Compound  Symmetry  System  Theory  Remark  Result  experiment
intermetallic VTa2W3  P4/mmm, tetragonal  -  r2SCAN  -  formation energy -0.1 eV/atom  -
Ge1 O4 Si1  I4_1md, tetragonal  -  r2SCAN+rVV10  -  volume 8 Å³/atom  -
C1 Ge1 Si5 Sn1  Pmm2, orthorhombic  -  mBEEF  -  volume 19 Å³/atom  -
Fe4CoNiB4  C2/m  -  LDA  -  net magnetic moment 0.7 μB/atom  -
scandium zinc gallium silicide (ScZnGaSi)  Pmmm, orthorhombic  -  r2SCAN  -  electron-phonon coupling constant λ 0.575; electrons' mean free path at 300 K 7.323 nm  -
iron diboride  Pmmn, orthorhombic  -  HSEsol  -  calculated band gap 0.0 eV  -
Ce2 O2 S1  P-3m1, trigonal  -  PBEsol  -  volume 18 Å³/atom  -
Cu2HgPbSSe3  Cm  -  PET-MAD-S 1.6 (machine-learned potential)  without LO-TO splitting  highest zone-center phonon frequency 275 cm-1  -
strontium copper arsenide (SrCuAs)  P-6m2, hexagonal  -  r2SCAN  -  lattice constant a 4.209 Å; lattice constant c 4.387 Å; density 5.577 g/cm³; mean distance to the nearest neighbour 2.712 Å; mean distance from Cu to its 3 nearest neighbours 2.430 Å  -
WNi3Cu2  P4/mmm  on the lattice of WNi3Zn2  PBEsol  -  density of states within about 0.2 eV of the Fermi level 0.850 states/eV per atom; Drude plasma energy (mean over directions) 4.763 eV; Drude plasma energy (in the basal plane) 4.917 eV; Drude plasma energy (along c) 4.441 eV; resistivity times mean free path, ρλ (mean over directions) 8.868 10⁻¹⁶ Ω m²; resistivity times mean free path, ρλ (in the basal plane) 8.446 10⁻¹⁶ Ω m²  -
SrGaH5  F-43m  -  PBEsol+D3  -  volume 10 Å³/atom  -
chalcopyrite silver gallium diselenide  I-42d, tetragonal  +2.4% [110] uniaxial strain, lateral dimensions fixed  PBEsol  -  energy relative to the unstrained cell 4.028 meV/atom; uniaxial stress, positive in tension 2.171 GPa  -
manganese gallium germanide (MnGaGe)  P4/nmm, tetragonal  [110], [001] shear strain component = +2.25%  PBEsol+SOC  -  calculated band gap 0.0 eV  -
F1 O1 P1  Pna2_1, orthorhombic  -  rVV10  doubtful: two programs disagree under rVV10  volume 16 Å³/atom  -
ZrCu3  P63/mmc  -  AM05  -  formation energy 0.0 eV/atom  -
Sr2Ni2Ru2Si3Ge  C2  -0.75% biaxial strain in the (001) plane  r2SCAN  -  density of states within about 0.2 eV of the Fermi level 0.345 states/eV per atom; energy relative to the unstrained cell 1.141 meV/atom; mean in-plane stress, positive in tension -1.437 GPa  -
Ga4 S2 Se3  C2/m, monoclinic  -  BEEF-vdW  -  volume 22 Å³/atom  -
Al5P4Sb  Imm2  on the lattice of Ga5P4Sb  PBEsol  -  lowest optical phonon at the zone centre (negative if imaginary) 62.88 cm⁻¹  -
cadmium indium telluride  I4/m, tetragonal  -  HSE06  without LO-TO splitting  highest zone-center phonon frequency 189 cm-1  CdIn2Te4 (I-42m): highest zone-centre phonon 169 cm⁻¹ (infrared reflectivity)
lithium strontium oxide (Li2SrO2)  P-3m1, trigonal  -  mBEEF  -  volume 12 Å³/atom  -
Ge1 K1 P1  R3m, rhombohedral  -  SG4  without LO-TO splitting  highest zone-center phonon frequency 356 cm-1  -
nickel zinc silicide (Ni3Zn3Si)  R-3m, rhombohedral  constrained to the Ni3Zn3Ga lattice  r2SCAN  -  largest spin moment on one atom 0.000 μB  -
vanadium copper sulfide (V2CuS4)  Imm2, orthorhombic  5 GPa  WC  -  volume 17 Å³/atom  -
lithium copper gallium selenide (LiCuGa2Se4)  I-4, tetragonal  [110] axis strained uniaxially by +0.75%  PET-MAD-S 1.6 (machine-learned potential)  -  volume 23 Å³/atom  -